First-principles data

Q: What does MACE-MPA-0 (machine-learned potential) give for ordered Cd0.4Zn0.6S0.4Te0.6 (#160) (remark: without LO-TO splitting)?
A: The highest optical phonon frequency at Γ is 274 cm⁻¹.

Q: What does PET-MAD-S 1.6 (machine-learned potential) give for Mg2CaP2O8 (#147) (remark: without LO-TO splitting)?
A: The highest optical phonon frequency at Γ is 1180 cm⁻¹.

Task: estimate the SevenNet-l3i5 (machine-learned potential) result for TaW5 (Cmmm) (remark: without LO-TO splitting).
Answer: highest optical phonon frequency at Γ 193 cm⁻¹

Q: What does HSEsol give for NbRuIrCu (Pmmm) (remark: without LO-TO splitting)?
A: The highest optical phonon frequency at Γ is 237 cm⁻¹.

Q: What does PET-OMat-S (machine-learned potential) give for AgCu (#164) (remark: without LO-TO splitting)?
A: The highest optical phonon frequency at Γ is 218 cm⁻¹.

Task: estimate the PBEsol result for BiNa7O6 (#146) (remark: without LO-TO splitting).
Answer: highest optical phonon frequency at Γ 525 cm⁻¹

Q: What does HSE06 give for Cd2BaRb2O4 (#12) (in the unit cell of Cs2BaCd2O4) (remark: without LO-TO splitting)?
A: The highest optical phonon frequency at Γ is 465 cm⁻¹.

Q: What does r2SCAN+D3(BJ) give for PtSn2S3Se3 (#156) (uniaxially strained by +1.2% along [0001]) (remark: without LO-TO splitting)?
A: The highest optical phonon frequency at Γ is 338 cm⁻¹.

Q: What does r2SCAN give for MoAl (Pmma) (remark: without LO-TO splitting)?
A: The highest optical phonon frequency at Γ is 368 cm⁻¹.

Task: estimate the SevenNet-l3i5 (machine-learned potential) result for MgLa2O2 (#139) (remark: without LO-TO splitting).
Answer: highest optical phonon frequency at Γ 408 cm⁻¹

Task: estimate the PBEsol result for SiO2 (P1) (remark: without LO-TO splitting).
Answer: highest optical phonon frequency at Γ 1175 cm⁻¹
Measurements on SiO2 (P42/mnm) find a highest zone-centre phonon of 966.2 cm⁻¹ (Raman).

Task: estimate the MACE-MPA-0 (machine-learned potential) result for W3V2C5 (#38) (remark: without LO-TO splitting).
Answer: highest optical phonon frequency at Γ 620 cm⁻¹

Task: estimate the rVV10 result for P (phosphorus) (#166) (at p = 6 GPa) (remark: without LO-TO splitting).
Answer: highest optical phonon frequency at Γ 579 cm⁻¹
Experimentally, P (orthorhombic A17 black phosphorus, Cmce) at ambient pressure has a highest zone-centre phonon of 467 cm⁻¹ (Raman).

Task: estimate the HSE06 result for Ag2RuSc2 (#139) (remark: without LO-TO splitting).
Answer: highest optical phonon frequency at Γ 312 cm⁻¹

Task: estimate the r2SCAN result for Al6AsSb5 (#25) (remark: without LO-TO splitting).
Answer: highest optical phonon frequency at Γ 351 cm⁻¹

Task: estimate the MACE-MPA-0 (machine-learned potential) result for CdCu2Sr2O2Se2 (#139) (remark: without LO-TO splitting).
Answer: highest optical phonon frequency at Γ 580 cm⁻¹

Task: estimate the PET-OMAD-S (machine-learned potential) result for Sc5AlN6 (P-3m1) (remark: without LO-TO splitting).
Answer: highest optical phonon frequency at Γ 673 cm⁻¹

Q: What does PBEsol give for Nb2TaTi (#47) (remark: without LO-TO splitting)?
A: The highest optical phonon frequency at Γ is 224 cm⁻¹.

Task: estimate the r2SCAN result for KCu3SSe (P3m1) (remark: without LO-TO splitting).
Answer: highest optical phonon frequency at Γ 408 cm⁻¹

Task: estimate the HSE06 result for Rh4Pt3Ir (#166) (at p = 3 GPa) (remark: without LO-TO splitting).
Answer: highest optical phonon frequency at Γ 245 cm⁻¹

Q: What does PBEsol give for Cu2ZnSnS4 (CZTS) (#82) (remark: without LO-TO splitting)?
A: The highest optical phonon frequency at Γ is 339 cm⁻¹.
When it is measured, the highest zone-centre phonon is 352 cm⁻¹ (single crystal, polarised Raman scattering).

Task: estimate the r2SCAN result for ordered Rb0.5K0.5CdP (#164) (remark: without LO-TO splitting).
Answer: highest optical phonon frequency at Γ 272 cm⁻¹

Q: What does PBEsol give for Au2Ni3Sn2 (R-3m) (remark: without LO-TO splitting)?
A: The highest optical phonon frequency at Γ is 239 cm⁻¹.

Task: estimate the PBEsol result for ordered Ge0.25Sn0.625Si0.125 (#35) ((001) biaxial strain, ε = -3%) (remark: without LO-TO splitting).
Answer: highest optical phonon frequency at Γ 352 cm⁻¹

Q: What does Stillinger-Weber (force field) give for ordered Hg0.2Zn0.8S0.2Se0.8 (#160) ((10-10) biaxial strain, ε = +1%) (remark: without LO-TO splitting)?
A: The highest optical phonon frequency at Γ is 428 cm⁻¹.

Task: estimate the PBEsol result for Cu2Ni (#12) (in the unit cell of PtCu2) (remark: without LO-TO splitting).
Answer: highest optical phonon frequency at Γ 199 cm⁻¹

Task: estimate the r2SCAN result for CaF2 (Fm-3m) (+0.75% uniaxial strain along [110]) (remark: without LO-TO splitting).
Answer: highest optical phonon frequency at Γ 329 cm⁻¹
Experimentally, unstrained CaF2 (fluorite, Fm-3m) has a highest zone-centre phonon of 320 cm⁻¹ (Raman spectroscopy).

Task: estimate the PBEsol result for Ca2RhPt3 (R-3m) (remark: without LO-TO splitting).
Answer: highest optical phonon frequency at Γ 245 cm⁻¹

Task: estimate the r2SCAN result for Si7C (Pm) (remark: without LO-TO splitting).
Answer: highest optical phonon frequency at Γ 699 cm⁻¹

Task: estimate the r2SCAN result for Ca5SrO6 (#12) ((001) biaxial strain, ε = -1.5%) (remark: without LO-TO splitting).
Answer: highest optical phonon frequency at Γ 493 cm⁻¹

Task: estimate the PET-OMat-S (machine-learned potential) result for AlN (P63/mmc) (remark: without LO-TO splitting).
Answer: highest optical phonon frequency at Γ 767 cm⁻¹
Experimentally, AlN (F-43m) has a highest zone-centre phonon of 646 cm⁻¹ (film, infrared spectroscopic ellipsometry).

Task: estimate the r2SCAN result for ordered Zr0.5Ti0.5PtSi (#115) ((100) biaxial strain, ε = -2.4%) (remark: without LO-TO splitting).
Answer: highest optical phonon frequency at Γ 382 cm⁻¹